rock-salt vanadium carbide [Fm-3m, cubic], (001) plane strained biaxially by -2% / PET-OMat-S (machine-learned potential) (remark: without LO-TO splitting) / ω_max(Γ) 640 1/cm
Zr2NO [R-3m] / SevenNet-0 (machine-learned potential) (remark: without LO-TO splitting) / ω_max(Γ) 450 1/cm
trigonal Rb2PtSi2 [P-3m1, trigonal] / DFT-PBE (remark: without LO-TO splitting) / ω_max(Γ) 650 1/cm
rock-salt thallium bromide [Fm-3m, cubic] / DFT-r2SCAN (remark: without LO-TO splitting) / ω_max(Γ) 57 1/cm; vs lab value: TlBr (Pm-3m): zone-centre TO phonon = 43 cm⁻¹ (table mostly at 300 K)
orthorhombic GeSi7 [Amm2, orthorhombic], at 1.5 GPa / Tersoff (force field) (remark: without LO-TO splitting) / ω_max(Γ) 539 1/cm
tetragonal nickel oxide [P42/mmc, tetragonal], under uniaxial strain of +1% in the [100] direction / rigid-ion Morse (force field) (remark: without LO-TO splitting) / ω_max(Γ) 778 1/cm; vs lab value: unstrained NiO (R-3m): highest zone-centre phonon = 398.6 cm⁻¹ (295 K, infrared reflectivity)
alpha-lithium aluminate [R-3m, rhombohedral], under uniaxial strain of +0.8% in the [1-100] direction / CHGNet 0.3.0+D3(BJ) (machine-learned potential) (remark: without LO-TO splitting) / ω_max(Γ) 641 1/cm
tetragonal MgTaNbO6 [P-421m, tetragonal] / DFT-PBEsol (remark: without LO-TO splitting) / ω_max(Γ) 867 1/cm
rock-salt aluminum nitride / PET-OMat-S (machine-learned potential) (remark: without LO-TO splitting) / ω_max(Γ) 410 1/cm; vs lab value: AlN (F-43m): highest zone-centre phonon = 646 cm⁻¹ (film, infrared spectroscopic ellipsometry)
cubic RbLi2Sb [Fm-3m, cubic] / PBE+D4 (remark: without LO-TO splitting) / ω_max(Γ) 224 1/cm
cubic CuCoAl2 [Fm-3m, cubic] / DFT (LDA) (remark: without LO-TO splitting) / ω_max(Γ) 352 1/cm
NiZnSn2 [P-3m1], -3% biaxial strain in the (0001) plane, other dimensions held / DFT-PBE (remark: without LO-TO splitting) / ω_max(Γ) 226 1/cm
CrTaO4 [Cmmm], -3% biaxial strain in the (001) plane, other dimensions held / DFT-PBE (remark: without LO-TO splitting) / ω_max(Γ) 840 1/cm
AgFeC2O6 [R-3], -3% uniaxial strain along [0001] / DFT-PBE (remark: not the ground state; without LO-TO splitting) / ω_max(Γ) 1326 1/cm
chalcopyrite-type LiPN2, (001) plane strained biaxially by -1.5% / DFT-PBE (remark: without LO-TO splitting) / ω_max(Γ) 1022 1/cm
BaSrBi6 [P4/mmm] / PET-OMAD-S (machine-learned potential) (remark: without LO-TO splitting) / ω_max(Γ) 115 1/cm
orthorhombic HfTiS4 [Cmmm, orthorhombic] / DFT-PBE (remark: without LO-TO splitting) / ω_max(Γ) 397 1/cm
orthorhombic ScCuOS [Pmm2, orthorhombic] / MACE-MPA-0 (machine-learned potential) (remark: without LO-TO splitting) / ω_max(Γ) 412 1/cm
VWO5 [I4mm] / CHGNet 0.3.0 (machine-learned potential) (remark: without LO-TO splitting) / ω_max(Γ) 1010 1/cm
NaInBr4 [R-3m] / PET-MAD-S 1.6 (machine-learned potential) (remark: without LO-TO splitting) / ω_max(Γ) 247 1/cm
tetragonal PtCu2Al3 [P4/mmm, tetragonal] / MACE-MPA-0 (machine-learned potential) (remark: without LO-TO splitting) / ω_max(Γ) 330 1/cm
orthorhombic TlTaO3 [Pbcm, orthorhombic] / DFT-PBEsol (remark: without LO-TO splitting) / ω_max(Γ) 929 1/cm
fluorite-type nickel disilicide, (001) plane strained biaxially by -1.2% / MACE-MPA-0 (machine-learned potential) (remark: without LO-TO splitting) / ω_max(Γ) 282 1/cm
K4NaCl5 [I4/m], at 8 GPa / DFT-PBE (remark: without LO-TO splitting) / ω_max(Γ) 250 1/cm